PET-OMat-S (machine-learned potential) predicts that Ti2AlN MAX phase has a volume of 13.3 Å³ per atom. rVV10 predicts that SnCl4 (#15) (pressurized to 3 GPa) has a volume of 25.0 Å³ per atom. hybrid DFT (HSE06) gives HfTaW4 (#65) a volume of 16.9 Å³ per atom. PET-OMat-S (machine-learned potential) predicts that MoV4 (#2) has a volume of 13.9 Å³ per atom. PET-OMAD-S (machine-learned potential) gives Sr4S3Se (#221) a volume of 27.4 Å³ per atom. DFT (PBEsol) gives L12 Ni3Si a volume of 10.4 Å³ per atom. hybrid DFT (HSE06) gives Ba3Li2Zn (#123) a volume of 40.9 Å³ per atom. DFT (r2SCAN) predicts that MgScCu2 (#225) (+1% (111) biaxial strain) has a volume of 16.2 Å³ per atom. r²SCAN+rVV10 predicts that PbZnS2 (#31) (pressurized to 2 GPa) has a volume of 23.5 Å³ per atom. CHGNet 0.3.0 (machine-learned potential) gives LuScV2O8 (#119) a volume of 12.6 Å³ per atom. PET-OMat-S (machine-learned potential) predicts that chalcopyrite LiInS2 has a volume of 23.3 Å³ per atom. In experiments on LiInS2 (Pna21), the volume is 22.43 Å³/atom (diffraction). DFT (PBEsol) gives CdZn5S4Se2 (#156) a volume of 21.1 Å³ per atom. PET-MAD-S 1.6 (machine-learned potential) predicts that MgScB4 (Pmma) (2 + 2 superlattice) has a volume of 9.7 Å³ per atom. DFT (PBEsol) gives antifluorite Li2O a volume of 8.0 Å³ per atom. In experiments on it, the volume is 8.26 Å³/atom (diffraction). GFN1-xTB (tight binding) predicts that TiSi3C4 (P3m1) (+0.8% uniaxial strain along [1-100]) has a volume of 11.4 Å³ per atom. AM05 predicts that Cd2TiO4 (#12) has a volume of 12.1 Å³ per atom. DFT (r2SCAN) gives Lu2BiAsO8 (C2) a volume of 12.1 Å³ per atom. DFT (PBEsol) gives GaAl3N4 (#166) (under uniaxial strain of -0.75% in the [1-100] direction) a volume of 8.5 Å³ per atom. hybrid DFT (HSE06) gives Pt2Cu5Ni (#139) (+2% (100) biaxial strain) a volume of 12.9 Å³ per atom. r²SCAN-L gives wolframite-type ScNbO4 (P2/c) (+1% biaxial strain in the (001) plane) a volume of 11.8 Å³ per atom. OFR2 predicts that Ru4Ni2Al3Ga3 (#139) has a volume of 12.8 Å³ per atom. DFT (PBEsol) predicts that Ac2YTl3Te6 (#12) has a volume of 36.6 Å³ per atom. LAK gives RuB (P-6m2) (+2.4% biaxial strain in the (11-20) plane) a volume of 10.7 Å³ per atom. DFT (LDA) gives KNaTl2I4 (#10) (under uniaxial strain of -1.5% in the [100] direction) a volume of 37.6 Å³ per atom. PET-OMAD-S (machine-learned potential) gives HfNbC2 (P4/mmm) a volume of 11.6 Å³ per atom. DFT (r2SCAN) gives Fr2PtH2 (I4/mmm) a volume of 27.8 Å³ per atom. DFT (r2SCAN) predicts that NaTlAu2Te2 (P-3m1) has a volume of 28.4 Å³ per atom. DFT (LDA) gives Sn4TiS4Se6 (P3m1) (+1.5% biaxial strain in the (0001) plane) a volume of 23.2 Å³ per atom. DFT (PBEsol) predicts that SrZn2P2 (P-3m1) (at 3 GPa) has a volume of 19.2 Å³ per atom. DFT (PBEsol) predicts that MgSiS3 (#148) has a volume of 17.6 Å³ per atom. DFT (r2SCAN) gives CaPb2SnTe4 (#123) a volume of 33.9 Å³ per atom. HISS gives Mg2HgZnS4 (#156) (pressurized to 2 GPa) a volume of 21.8 Å³ per atom.